DFT results

When YCo₃AlSi (P6/mmm) is calculated with MACE-MPA-0 (machine-learned potential), the shear modulus (Hill average) is 74.46 GPa, the Young's modulus (Hill average) is 189.4 GPa, the highest zone-centre vibration of the computed cell is 432.6 cm⁻¹ and the energy relative to the P63/mmc order is -15.96 meV/atom. We ran MACE-MPA-0 (machine-learned potential) on Fe₅Cu₃ (I4/mmm) and found that its shear modulus (Hill average) is 57.33 GPa, its Young's modulus (Hill average) is 153.4 GPa, its elastic constant C11 is 280.0 GPa, its elastic constant C12 is 63.48 GPa, its elastic constant C13 is 130.3 GPa and its elastic constant C33 is 208.6 GPa. We ran PET-OMat-S (machine-learned potential) on Hf₂Zr₃CN₄ (I4mm) and found that its shear modulus (Hill average) is 144.3 GPa, its Young's modulus (Hill average) is 359.6 GPa, its elastic constant C11 is 420.4 GPa, its elastic constant C12 is 179.2 GPa, its elastic constant C13 is 108.0 GPa and its elastic constant C33 is 494.8 GPa. When Zn6S3Se2Te (P3m1) is calculated with Stillinger-Weber (force field), the shear modulus (Hill average) is 35.63 GPa, the Young's modulus (Hill average) is 94.93 GPa, the elastic constant C11 is 157.6 GPa, the elastic constant C12 is 76.15 GPa, the elastic constant C13 is 62.86 GPa and the elastic constant C33 is 134.7 GPa. Experimentally, ZrO2 (P21/c) has a shear modulus of 96.3 GPa (monoclinic, polycrystal, 298 K), a Young's modulus of 250 GPa (monoclinic) and a Poisson's ratio of 0.3 (monoclinic, ceramic). Experimentally, ZrO2 (phase not stated) has a longitudinal speed of sound of 7020 m/s (ceramic, sample density 5.70 g/cm3) and a transverse speed of sound of 3660 m/s (ceramic, sample density 5.70 g/cm3). When monoclinic ZrO₂ (P2₁/c) is calculated with PBE, the shear modulus (Hill average) is 86.10 GPa, the Young's modulus (Hill average) is 224.2 GPa, the Poisson's ratio (Hill average) is 0.302, the longitudinal speed of sound in a polycrystal is 7.309 km/s and the transverse speed of sound in a polycrystal is 3.895 km/s. When InAs (F-43m) is measured, the shear modulus is 29.5 GPa (isotropic average of measured elastic constants) and the Young's modulus is 76 GPa (polycrystal). When wurtzite InAs is calculated with PBE+D3(BJ) (remark: doubtful), the shear modulus (Hill average) is 23.87 GPa, the Young's modulus (Hill average) is 62.31 GPa, the elastic constant C11 is 87.00 GPa, the elastic constant C12 is 41.90 GPa, the elastic constant C13 is 29.37 GPa and the elastic constant C33 is 105.0 GPa. When MgCdZnO3 (P3m1) is calculated with MACE-MPA-0+D3(BJ) (machine-learned potential), the shear modulus (Hill average) is 29.33 GPa, the Young's modulus (Hill average) is 80.85 GPa, the elastic constant C11 is 158.5 GPa, the elastic constant C12 is 80.50 GPa, the elastic constant C13 is 80.08 GPa and the elastic constant C33 is 206.5 GPa. We ran PBE on InGaAl₂Sb₄ (P-4m2) and found that its shear modulus (Hill average) is 26.09 GPa, its Young's modulus (Hill average) is 65.61 GPa, its elastic constant C11 is 84.76 GPa, its elastic constant C12 is 17.84 GPa and its elastic constant C13 is 32.76 GPa.